Crystal	Symmetry	Case	Method	Remark	Highest optical phonon frequency at Γ [cm⁻¹]	experimental value
Au3NbTa	Cmcm, orthorhombic	-	r2SCAN	without LO-TO splitting	194	-
Pt5Mn	Cmmm, orthorhombic	(010)-plane biaxial strain: -2%	PBEsol	without LO-TO splitting	224	-
ordered Hf0.2Zr0.8	I4/m, tetragonal	-	HSE06	without LO-TO splitting	150	-
MoPt	Pmma	-0.5% uniaxial strain along [001]	HSE06	without LO-TO splitting	232	-
In2CdZn3P2N8	P1, triclinic	-	r2SCAN	without LO-TO splitting	924	-
NaICl2	P6_3/mmc, hexagonal	-	GAM	without LO-TO splitting	262	-
ZnB2SiO6	R-3, rhombohedral	-	r2SCAN	without LO-TO splitting	1264	-
SrAs2O6	C2/m, monoclinic	-	r²SCAN+D3(BJ)-ATM	without LO-TO splitting	857	-
SnSi6C2Ge5	R3m, rhombohedral	-	PBEsol	without LO-TO splitting	730	-
ScGe (scandium monogermanide)	Cmcm, orthorhombic	-	PBEsol	without LO-TO splitting	267	-
Mg2Ba2SiGe	Pmc2_1, orthorhombic	-	PBEsol	without LO-TO splitting	251	-
TaNa3Se4	I-42m, tetragonal	P = 3 GPa	r2SCAN	without LO-TO splitting	290	-
CdSnO3	Cmcm	on the lattice of SrSnO3	SevenNet-0 (machine-learned potential)	without LO-TO splitting	545	-
AgLaO	P4/nmm, tetragonal	-	HISS	without LO-TO splitting	453	-
Sc4SnS7	P-3m1, trigonal	-	rVV10	without LO-TO splitting	345	-
PtNi5	P-6m2	+1.5% biaxial strain in the (0001) plane, other dimensions held	PET-OMat-S (machine-learned potential)	without LO-TO splitting	267	-
perovskite strontium ferrate(IV)	-	(110)-plane biaxial strain: +3%	SevenNet-0 (machine-learned potential)	without LO-TO splitting	475	unstrained SrFeO3 (cubic perovskite, Pm-3m): highest zone-centre phonon = 559 cm⁻¹ (300 K, far-infrared ellipsometry)
SnInSb	F-43m, cubic	-	HSE06	without LO-TO splitting	99	-
PbSnSr2Si	Pm, monoclinic	(010)-plane biaxial strain: -1.2%	PBEsol	without LO-TO splitting	290	-
ZnBe2SSe2	Cmc2_1, orthorhombic	-	PBEsol	without LO-TO splitting	543	-
Mg2CdHg4S7	R3m	+1.5% biaxial strain in the (0001) plane, other dimensions held	HSE06	without LO-TO splitting	372	-
CrTiAg2S4	P2/m, monoclinic	fixed Na2TiCrS4 cell	r2SCAN	without LO-TO splitting	308	-
TaNb3AsBi3	Pmm2	+2.4% uniaxial strain along [010], other dimensions held	MACE-MPA-0 (machine-learned potential)	without LO-TO splitting	180	-
GaAlPBi	P-4m2, tetragonal	-	PBEsol	without LO-TO splitting	373	-
Ag3Pt2	R-3m, rhombohedral	-	r2SCAN	without LO-TO splitting	173	-
hexagonal molybdenum phosphide	-	-	vdW-DF-cx	without LO-TO splitting	413	highest zone-centre phonon = 409 cm⁻¹ (single crystal, Raman at room temperature)
Zn5MgS3Te3	P3m1, trigonal	-	r2SCAN	without LO-TO splitting	388	-
SnAlY	P-6m2, hexagonal	fixed LaAlSn cell	r2SCAN	without LO-TO splitting	302	-
AuBr3	P-1	at 4.5 GPa	r²SCAN+D3(BJ)	without LO-TO splitting	258	-
Cd4Hg2S3TeSe2	Cm	-	r2SCAN	without LO-TO splitting	278	-
MoW2Ta3	P2/m, monoclinic	-	r2SCAN	without LO-TO splitting	225	-
fluorite-type iron disilicide	-	(111)-plane biaxial strain: +1%	MACE-MPA-0 (machine-learned potential)	without LO-TO splitting	271	-